DFT-LDA run on monoclinic GeO8Si3 in C2, No. 5 (remark: without LO-TO splitting) finished: highest-frequency Γ mode without LO–TO splitting = 1133 cm⁻¹
AM05 run on Ti3HfCN3 in R3m (remark: doubtful: it includes the strain energy of another functional's geometry) finished: formation energy from the elements = -1.60 eV atom⁻¹
PW91 run on ClScTe, two-dimensional (2D) nanosheet finished: IP = 6.99 eV
rev-vdW-DF2 run on CdI2-type FeI2, uniaxial strain ∥ [11-20]: +1% finished: net spin moment = 0.00 μB/atom
GGA-PBE run on cubic Pt in Fm-3m, No. 225 finished: V/N = 15.6 Å³/atom [observed: volume 15.08 Å³/atom (diffraction)]
PET-MAD-S 1.6 (machine-learned potential) run on trigonal vanadium tantalum niobium carbide VTaNbC3 in P-3m1, No. 164, P-3m1 ordered phase, 33% dissimilar pairs finished: B_0 = 243 GPa
HSE run on marcasite-type FeSe2, uniaxial strain ∥ [010]: -1.2% (remark: doubtful) finished: computed bandgap energy = 1.59 eV [observed: unstrained FeSe2 (Pnnm): band gap 0.9 eV]
MACE-MPA-0 (machine-learned potential) run on CaSnF6 in R-3 (remark: doubtful) finished: V/N = 19.6 Å³/atom
GGA-PBEsol run on rhombohedral indium gallium aluminum oxide In2GaAlO6 in R3, No. 146, uniaxial strain ∥ [0001]: -1% finished: average transverse strain = 0.199 %
GGA-PBEsol run on monoclinic LaO7ScSi2 in C2, No. 5, same cell size and shape as YScSi2O7 finished: computed minimum direct band gap = 5.179 eV
r2SCAN+D3(BJ) run on Tl4Ga4SSe7 in P3m1 finished: formation energy from the elements = -0.43 eV atom⁻¹
GGA-PBE run on orthorhombic barium zirconium titanium oxide Ba2ZrTiO6 in Amm2, No. 38 finished: crystal density = 5.986 g/cm³, mean nearest-neighbour distance = 2.203 Å, lattice parameter along the a axis = 4.160 Å, lattice parameter b = 8.245 Å, cell parameter along the c axis = 8.246 Å, average Ba-site bond length (12 nearest neighbors) = 2.924 Å